compound  space group  system  measured  theory  result
Al5Co2  No. 194  -  -  r2SCAN+D3  spin magnetic moment of Co 0.00 μB
Co2Sr2O5  No. 46  -  ordered moment 3.12 μB (for Co, give or take 0.13, the larger of two, on the octahedral site, at 10 K, by neutron diffraction, on a powder)  LAK  spin magnetic moment of Co 2.81 μB; spin magnetic moment of O 0.32 μB
L21 SnTiCo2  -  -  ordered moment 1.03 μB (for Co, Moment per Co)  rVV10  spin magnetic moment of Co 1.06 μB; spin magnetic moment of Ti 0.02 μB
CoBr2  P-3m1  on the r2SCAN+U+rVV10 structure  ordered moment 2.86 μB (for Co, 4.2 K)  PBEsol with its own U and V  spin magnetic moment of Co 2.67 μB
B2 AlCo  -  -  -  OFR2  spin magnetic moment of Co 0.00 μB
CoZr2  No. 140  -  -  r²SCAN  spin magnetic moment of Co 0.89 μB
Al2Co3Si3O12  No. 230  -  -  vdW-DF3-opt2  spin magnetic moment of Co 2.54 μB
CdCl2-type CoCl2  R-3m  -  ordered moment 3.1 μB (rhombohedral, for Co, neutron diffraction)  LAK  spin magnetic moment of Co 2.65 μB
Co3S4  Fd-3m  -  -  RPBE  spin magnetic moment of Co 1.28 μB
Heusler SnMnCo2  -  -  ordered moment 0.75 μB (L2_1, for Co), ordered moment 3.6 μB (L2_1, for Mn)  GGA-PBE  spin magnetic moment of Co 0.99 μB; spin magnetic moment of Mn 3.16 μB
WCoBa2O6  No. 225  -  ordered moment 2 μB (cubic double perovskite, rock-salt ordered, powder, for Co, 2 K, neutron diffraction)  r2SCAN+D3  spin magnetic moment of Co 2.61 μB
Co2FeSi  Fm-3m  -  ordered moment 1.2 μB (L2_1 full Heusler, for Co, 300 K, XMCD at L2), ordered moment 2.6 μB (L2_1 full Heusler, for Fe, 300 K, XMCD at L2)  MS2  spin magnetic moment of Co 1.49 μB; spin magnetic moment of Fe 2.97 μB
Co3YB2  No. 191  -  -  rev-vdW-DF2  spin magnetic moment of Co 0.00 μB
Co4Nb2O9  P-3c1  -  ordered moment 3 μB (for Co, approximate, neutron diffraction)  HSEsol  spin magnetic moment of Co 2.59 μB
Pt3Co  No. 221  -  ordered moment 1.64 μB (L1_2 ordered, for Co, bulk, chemically ordered, polarized neutron scattering), ordered moment 0.26 μB (L1_2 ordered, for Pt, bulk, chemically ordered, polarized neutron scattering)  r2SCANh  spin magnetic moment of Co 2.43 μB; spin magnetic moment of Pt 0.35 μB
CoF2  P42/mnm  -  ordered moment 2.57 μB (for Co, at a low temperature)  rev-vdW-DF2  spin magnetic moment of Co 2.50 μB